DFT results

## CoNiGe₂ (space group Pmn2₁)
PET-OMAD-S (machine-learned potential) results
volume: 13 Å³ per atom

## Hg2SSe (space group P-4m2)
PBE+D4 results
remark: doubtful
elastic constant C44: 12.82 GPa
Poisson's ratio (Hill average): 0.410
longitudinal speed of sound in a polycrystal: 2.910 km/s
transverse speed of sound in a polycrystal: 1.136 km/s
elastic Debye temperature: 126.3 K

## ordered In₀.₅Ga₀.₂₅Al₀.₂₅Sb (space group Pmm2)
DFT-LDA results
lowest optical phonon at the zone centre (negative if imaginary): 41.76 cm⁻¹

## AgNiCu₂ (space group P4mm)
GGA-PBE results
mean Fermi velocity: 5.206 10⁵ m/s

## NaCl-type RbI
r2SCAN meta-GGA results
lattice constant a: 7.404 Å
density: 3.475 g/cm³
mean distance to the nearest neighbour: 3.702 Å
observed: a = 7.341 Å (rock-salt), density = 3.6 g/cm³

## ordered Sn₀.₅Si₀.₅O₂ (space group P321)
GGA-PBEsol results
calculated band gap: 2.2 eV

## Sr2PbTiO6 (space group P4mm)
rSCAN results
remark: doubtful: it includes the strain energy of another functional's geometry
energy relative to the P4/mmm structure: -13.59 meV/atom

## Fe3PtNi8 (space group Pmmm)
GGA-PBE results
magnetic moment: 1.2 μB per atom

## ordered W₀.₅Mo₀.₅S₀.₇₅Se₁.₂₅ (space group P3m1), (0001) in-plane biaxial strain of +1.5%
GFN1-xTB (tight binding) results
calculated band gap: 0.5 eV

## CsCl-type CsBr, at 6 gigapascals
r2SCAN meta-GGA results
volume: 33 Å³ per atom

## MoTe₂, nanosheet, -1.6% in-plane uniaxial strain perpendicular to the shortest lattice vector
GGA-PBEsol results
hole mass (harmonic mean over directions): 0.717 m_e
energy relative to the unstrained cell: 2.641 meV/atom
uniaxial stress, positive in tension: -1.471 N/m

## ordered CuIn₀.₇₅Al₀.₂₅O₂ (space group P2/m), ε_[001] = -1%, uniaxial
r2SCAN meta-GGA results
lattice constant a: 5.574 Å
lattice constant b: 3.193 Å
lattice constant c: 11.56 Å
density: 6.141 g/cm³
mean distance to the nearest neighbour: 1.900 Å
shortest distance from Cu to its first shell of neighbours: 1.829 Å

## In4SeS3 (space group Pm)
GGA-PBE results
remark: doubtful: it relaxed to a cell whose proportions differ from the given one's by over 8%
electron effective mass: 0.38 electron masses

## ZnSO₄ (space group F-43m)
MACE-MPA-0+D3(BJ) (machine-learned potential) results
longitudinal speed of sound in a polycrystal: 6.008 km/s
transverse speed of sound in a polycrystal: 2.063 km/s
elastic Debye temperature: 255.7 K

## Ge₃Bi₂Se₃Te₃ (space group C2/m)
GGA-PBEsol results
calculated band gap: 0.0 eV

## Ba₂ZrPbO₆ (space group Fm-3m), (001) in-plane biaxial strain of -1%
PBE+rVV10L results
calculated smallest direct gap: 2.185 eV

## ordered Cd₀.₅Zn₀.₅Se₀.₅Te₀.₅ (space group Pm), (001) in-plane biaxial strain of -1%
HSE06@PBE results
calculated band gap: 1.3 eV

## SrMg₂As₂ (space group P-3m1)
DFT-LDA results
formation energy: -1.1 eV per atom

## ZnGa₂S₂Se₂ (space group Cmm2)
GGA-PBE results
remark: doubtful
hole mass (harmonic mean over directions): 0.596 m_e

## InGa2Bi3 (space group I-4m2)
PET-OMAD-S (machine-learned potential) results
volume: 34 Å³ per atom

## Pb₂HgSe₃ (space group Immm)
DFT-LDA results
remark: doubtful
density of states within about 0.2 eV of the Fermi level: 0.131 states/eV per atom

## cubic perovskite SrVO₃, FM state
LAK results
remark: doubtful
largest spin moment on one atom: 1.044 μB

## MoSe₂, nanosheet, -1.2% in-plane uniaxial strain perpendicular to the shortest lattice vector
DFT-LDA results
energy relative to the unstrained cell: 1.645 meV/atom
uniaxial stress, positive in tension: -1.448 N/m

## ordered Sn₀.₃₇₅Ge₀.₆₂₅ (space group P3m1), (0001) in-plane biaxial strain of -0.5%
GGA-PBE results
volume: 28 Å³ per atom

## Mn₂OSe (space group P-4m2), (001) in-plane biaxial strain of +2%
PET-OMat-S (machine-learned potential) results
energy relative to the unstrained cell: 8.263 meV/atom
mean in-plane stress, positive in tension: 1.460 GPa

## ordered ZrSi₀.₅Ge₀.₅ (space group Pmn2₁)
DFT-LDA results
density of states within about 0.2 eV of the Fermi level: 0.237 states/eV per atom

## BaAg₂ZrTe₄ (space group Cmm2), ε_[100] = +3%, uniaxial
GGA-PBE results
remark: without LO-TO splitting
highest zone-center phonon: 227 cm⁻¹

## In₃NPAs (space group P3m1)
SCAN results
formation energy: -0.1 eV per atom

## Na2La2Ti3O10 (space group I4/mmm), at 4 GPa
GGA-PBEsol results
lattice constant a: 3.801 Å
lattice constant c: 28.08 Å
density: 5.135 g/cm³
mean distance to the nearest neighbour: 1.983 Å
shortest distance from O to its first shell of neighbours: 1.732 Å
longest distance from O to its first shell of neighbours: 1.946 Å
observed: Na2La2Ti3O10 (I4/mmm) at ambient pressure: a = 3.836, c = 28.538 Å (powder XRD)

## CuGeSTe (space group R3m)
PET-OMat-S (machine-learned potential) results
remark: without LO-TO splitting
highest zone-center phonon: 220 cm⁻¹

## Pd₂Ni₃ (space group Immm), treated as non-magnetic
GGA-PBE results
volume: 13 Å³ per atom

## TiCrAlC (space group P63mc)
DFT-LDA results
density of states within about 0.4 eV of the Fermi level: 0.543 states/eV per atom